Calculated properties

When InAg2Ti (F-43m) is calculated with LDA, the volume is 16.9 Å^3/atom.
We ran MACE-MPA-0 (machine-learned potential) on Zr4CdGa (I422) (-2% uniaxial strain along [110]) and found that its volume is 21.7 Å^3/atom.
When NbWS2Se2 (Amm2) is calculated with GFN1-xTB (tight binding) (remark: doubtful: it relaxed to a cell whose proportions differ from the given one's by over 8%), the volume is 17.3 Å^3/atom.
When Ga2CuNiCo (P3m1) is calculated with OFR2, the volume is 12.9 Å^3/atom.
When ZnAu2SiS4 (Pmn21) ((001)-plane biaxial strain: -3.6%) is calculated with PET-OMAD-S+D3(BJ) (machine-learned potential) (remark: doubtful: it relaxed to a cell whose proportions differ from the given one's by over 8%), the volume is 18.6 Å^3/atom.
We ran LDA on scheelite-type lutetium orthovanadate (under 5 GPa) and found that its volume is 10.6 Å^3/atom. When LuVO4 (I41/amd) at ambient pressure is measured, the volume is 12.80 Å³/atom (298 K, diffraction).
When FeNi2Te3 (R-3c) is calculated with r2SCAN+rVV10, the volume is 18.8 Å^3/atom.
When SnZrBa2O6 (Fm-3m) (under 4.5 GPa) is calculated with rigid-ion Morse (force field), the volume is 14.0 Å^3/atom.
We ran PBEsol on SnGeSeTe (R3m) ((0001)-plane biaxial strain: -1.5%) and found that its volume is 26.0 Å^3/atom.
We ran CHGNet 0.3.0 (machine-learned potential) on NaLiCdTiO4 (I-4) (-1.5% biaxial strain in the (001) plane) and found that its volume is 14.0 Å^3/atom.
We ran SCAN on BeRbSb (P-6m2) and found that its volume is 29.5 Å^3/atom.
We ran SevenNet-l3i5 (machine-learned potential) on Ga3AlN2As2 (P3m1) (under 4 GPa) and found that its volume is 15.9 Å^3/atom.
When In4PAs3 (P-4m2) is calculated with PET-OMAD-S (machine-learned potential), the volume is 27.5 Å^3/atom.
When Zn2TaTi3 (P-3m1) is calculated with PBEsol, the volume is 15.6 Å^3/atom.
We ran r2SCAN+D3(BJ) on CuH4WNS4 (I-4) and found that its volume is 15.6 Å^3/atom.
When GaCu2Zr (Fm-3m) is calculated with r²SCAN, the volume is 14.8 Å^3/atom.
We ran MACE-MPA-0 (machine-learned potential) on NbPbNO2 (I4cm) (remark: doubtful: it relaxed to a cell whose proportions differ from the given one's by over 8%) and found that its volume is 14.1 Å^3/atom.
When α-nitrogen (Pa-3) (under 1 GPa) is calculated with MACE-MPA-0+D3(BJ) (machine-learned potential), the volume is 20.1 Å^3/atom.
We ran PET-MAD-S 1.6+D3(BJ) (machine-learned potential) on HgZn3Se4 (P-43m) and found that its volume is 23.9 Å^3/atom.
When SnPtZr (P-62m) is calculated with r²SCAN, the volume is 19.9 Å^3/atom.
When AlGa2N2P (Imm2) ((100)-plane biaxial strain: +1%) is calculated with HSE06, the volume is 13.9 Å^3/atom.
When Al2InP2Sb (Imm2) is calculated with N12, the volume is 24.0 Å^3/atom.
We ran r2SCAN+rVV10 on PtN2O2 (R-3m) (under 3 GPa) and found that its volume is 12.4 Å^3/atom.
We ran SevenNet-0+D3(BJ) (machine-learned potential) on Al2Ag2Se3Te (C2) and found that its volume is 25.7 Å^3/atom.
We ran PBEsol on SnHgRb2Te4 (I-42m) and found that its volume is 35.2 Å^3/atom. As measured, SnHgRb2Te4 (I-42m) has a volume of 35.31 Å³/atom (100 K, diffraction).
We ran PET-OMat-S (machine-learned potential) on CdZn2CoMg2 (C2/m) and found that its volume is 16.9 Å^3/atom.
When Y2S3 (yttrium(III) sulfide) (P-3m1) is calculated with LDA, the volume is 21.9 Å^3/atom. As measured, Y2S3 (P21/m) has a volume of 23.57 Å³/atom (293 K, diffraction).
When WRuCo4Si4 (Cmmm) is calculated with LDA, the volume is 11.9 Å^3/atom.
When GaPd3Ca2 (R-3m) is calculated with MACE-MPA-0 (machine-learned potential), the volume is 19.3 Å^3/atom.
When Ti2Rh (I4/mmm) is calculated with AM05, the volume is 14.8 Å^3/atom.
We ran MACE-MPA-0 (machine-learned potential) on TaScSr2O6 (I4/m) and found that its volume is 13.5 Å^3/atom.
When Mg2Hg4S3Se3 (P2/m) is calculated with r²SCAN, the volume is 21.7 Å^3/atom.